Simulation summary

Compound & Space group & System & Functional & Remark & Result & measured \\
\hline
In2SnTe & I-42d & - & PBE0 & doubtful: the gap is so narrow that the bands may be crossed or inverted & computed E$_g$^dir 0.112 eV & - \\
TiVPd$_2$Si$_4$ & P4/mmm, No. 123 & - & r2SCAN meta-GGA & - & second-order elastic constant C$_{44}$ 12.73 GPa; Hill-averaged Poisson ratio 0.461; aggregate compressional wave velocity V$_P$ 5.340 km s⁻¹; polycrystalline shear wave velocity 1.442 km s⁻¹; θ$_D$ from elastic constants 205.1 K & - \\
Ti2CuPd5 & I4/mmm & - & PET-OMat-S (machine-learned potential) & - & B$_0$ 171 GPa & - \\
SrAg5 & F-43m & - & PBEsol+D3(BJ) & - & average volume per atom 19.0 Å^3/atom & SrAg5 (P6/mmm): volume = 21.29 Å³/atom (diffraction) \\
Cs$_2$MoOI$_5$ & I4mm, No. 107 & - & TASK & not the ground state & highest spin moment of any atom 1.020 μ_B & - \\
Cu$_2$HgPbS$_4$ & I-42m, No. 121 & under 3 GPa & r2SCAN meta-GGA & - & lowest zone-centre optic mode frequency (negative when imaginary) 41.13 1/cm & - \\
CdTa$_2$O$_6$ & Imm2, No. 44 & - & MACE-MPA-0 (machine-learned potential) & without LO-TO splitting & maximum zone-center phonon frequency (no LO-TO splitting) 890 1/cm & - \\
MgCdS$_2$ & P3m1, No. 156 & uniaxially strained by -1% along [1-100] & PBEsol on HSE06 bands + SOC & - & isotropic average of the electron mobility at T = 300 K 263.2 cm²/Vs; longitudinal electron mobility (parallel to stress, 300 K) 270.1 cm²/Vs; electron mobility μ$_e$ at 300 K averaged over directions normal to the stress axis 259.8 cm²/Vs; p-type carrier mobility at 300 K (orientational average) 21.16 cm²/Vs; μ$_h$ along the stress axis at 300 K 38.55 cm²/Vs; μ$_p$ (⊥ stress, avg., 300 K) 12.46 cm²/Vs & - \\
Al$_2$Sn$_4$O$_{11}$ & P-1, No. 2 & - & SevenNet-l3i5+D3(BJ) (machine-learned potential) & - & Hill shear modulus 59.79 GPa; VRH-averaged elastic modulus E 155.7 GPa; Hill-averaged Poisson ratio 0.302 & - \\
Ca3Al2O6 & I4/mmm & - & MACE-MPA-0 (machine-learned potential) & - & second-order elastic constant C$_{44}$ 80.04 GPa; Hill-averaged Poisson ratio 0.261 & - \\
ZrPtAl & P-62m & - & WC & doubtful: it relaxed to a cell whose proportions differ from the given one's by over 8% & E$_{form}$ -1.07 eV/atom & - \\
CaO & P4$_2$/mnm, No. 136 & - & WC & without LO-TO splitting & maximum zone-center phonon frequency (no LO-TO splitting) 490 1/cm & CaO (Fm-3m): highest zone-centre phonon = 311 cm⁻¹ \\
V$_2$PdCu & P4/mmm, No. 123 & - & r2SCAN+SOC & - & D(E) averaged from about 0.2 eV below to about 0.2 eV above E$_F$ 1.005 states/eV per atom; Fermi velocity averaged over the Fermi surface 3.257 10⁵ m/s & - \\
ScSe & P-6m2, No. 187 & - & DFT (PBEsol) & - & electron-phonon resistivity at 300 K 50.7 uOhm cm & - \\
TiZr$_2$MoN$_4$ & P3m1, No. 156 & fixed TiNb$_2$MoN$_4$ cell & vdW-DF-cx & - & D(E) averaged from about 0.2 eV below to about 0.2 eV above E$_F$ 0.681 states/eV per atom; spin polarisation of the electronic states near the Fermi level 1.97 %; highest spin moment of any atom 0.161 μ_B & - \\
TiMoS$_4$ & R3m, No. 160 & - & r2SCAN+D3(BJ) & - & lowest zone-centre optic mode frequency (negative when imaginary) 33.51 1/cm & - \\
V$_2$MoFe & Fm-3m, No. 225 & - & revTPSS & - & computed band gap 0.00 eV & - \\
WMo$_3$C$_4$ & Pmm2, No. 25 & - & HISS & - & D(E) averaged from about 0.2 eV below to about 0.2 eV above E$_F$ 0.128 states/eV per atom & - \\
Cu2CdHfSe2Te2 & Fmm2 & +1% biaxial strain in the (001) plane, other dimensions held & DFT (PBEsol) & without LO-TO splitting & maximum zone-center phonon frequency (no LO-TO splitting) 224 1/cm & - \\
CdZn$_3$SeTe$_3$ & R3m, No. 160 & - & DFT-LDA & - & m$_h$* (harmonic average over directions) 0.147 m_e & - \\
TiRuCoGa & F-43m, No. 216 & under 8 GPa & SevenNet-0 (machine-learned potential) & - & average volume per atom 13.0 Å^3/atom & - \\
MgPbSn$_4$Se$_6$ & P2/m, No. 10 & - & DFT (PBEsol) & - & Hill shear modulus 28.68 GPa; VRH-averaged elastic modulus E 73.40 GPa; Hill-averaged Poisson ratio 0.280; aggregate compressional wave velocity V$_P$ 3.853 km s⁻¹; polycrystalline shear wave velocity 2.131 km s⁻¹; θ$_D$ from elastic constants 239.0 K & - \\
ScAlN$_2$ & R-3m, No. 166 & biaxially strained by +3% in the (0001) plane & PBE0 & - & computed E$_g$^dir 3.635 eV & - \\
stannite Cu$_2$ZnGeSe$_4$ & I-42m, No. 121 & biaxially strained by -1% in the (001) plane & MACE-MPA-0 (machine-learned potential) & - & strain energy 0.927 meV per atom; mean in-plane stress σ$_∥$ (positive = tensile) -0.658 GPa & - \\